{"compound": "La3Zn3Ge2SbO14", "space_group": "P321", "method": "r2SCAN", "clamped-ion permittivity ε∞ computed with the r2SCAN functional": 3.74}
{"compound": "monocalcium aluminate", "space_group": "No. 11", "method": "HSE06", "computed VBM–CBM gap [eV]": 6.89}
{"compound": "Rh6Ho2B", "space_group": "No. 225", "method": "r2SCAN with the coupling to phonons", "Sommerfeld coefficient γ (r2SCAN, SOC-corrected where applicable) [mJ/(mol K²)]": 16.08}
{"compound": "Cs3BS3", "space_group": "No. 14", "method": "r2SCAN", "average volume per atom [Å^3/atom]": 34.1, "experiment": "volume = 33.02 Å³/atom (diffraction)"}
{"compound": "Co7Pd", "space_group": "P-6m2", "method": "r2SCAN", "computed VBM–CBM gap [eV]": 0.00}
{"compound": "Bi2CoY6(031) slab", "space_group": "No. 44", "method": "r2SCAN+rVV10", "E_surf [J/m2]": 1.07}
{"compound": "Sr2N", "space_group": "R-3m", "method": "vdW-DF-cx", "net magnetization [μB/atom]": 0.00}
{"compound": "ordered ZrSe0.5S2.5", "space_group": "No. 6", "method": "r2SCAN+rVV10", "computed minimum direct band gap [eV]": 1.25}
{"compound": "silicon monoselenide", "space_group": "No. 36", "method": "an independent-particle absorption spectrum (r2SCAN, shifted to HSE06's gap)", "computed offset of the absorption edge above Eg [eV]": 0.14, "birefringence (λ = 589 nm)": 0.635, "index of refraction at 589 nm": 2.75}
{"compound": "SnRh2Ba2", "space_group": "No. 15", "method": "r2SCAN", "net magnetization [μB/atom]": 0.00}
{"compound": "zirconium nitride", "space_group": "No. 194", "method": "r2SCAN", "bulk elastic modulus [GPa]": 258, "experiment": "ZrN (Fm-3m): bulk modulus = 216 GPa (single crystal, from measured single-crystal elastic constants)"}
{"compound": "Mg3Cu4Al2", "space_group": "C2/m", "method": "r2SCAN, from the Fermi surface", "⟨ωp⟩ [eV]": 4.80}
{"compound": "alpha-manganese molybdate", "method": "r2SCAN+U+rVV10", "mass per unit volume [g/cm³]": 4.19, "E_hull (compound itself excluded from the hull) [meV per atom]": 48, "experiment": "density = 4.178 g/cm³ (α, from lattice constants)"}
{"compound": "Ta2SnSe4", "space_group": "No. 44", "method": "r2SCAN+rVV10, from the Fermi surface", "⟨ωp⟩ [eV]": 2.06}
{"compound": "NiSnB2O6", "space_group": "No. 148", "method": "r2SCAN", "formation enthalpy [eV/atom]": -2.11}
{"compound": "Y3SiTe2", "space_group": "Immm", "system": "(001) surface", "method": "r2SCAN+rVV10", "E_surf [J/m2]": 0.76}